Task: estimate the r2SCAN+rVV10 result for stannous sulfate in Pnma.
Answer: mean atomic volume 13.8 Å^3/atom
As measured, it has a volume of 13.87 Å³/atom (diffraction).

Q: What does r2SCAN+rVV10 give for Ga₄Te₇Cl₂ in P2/m?
A: The mean atomic volume is 30.8 Å^3/atom.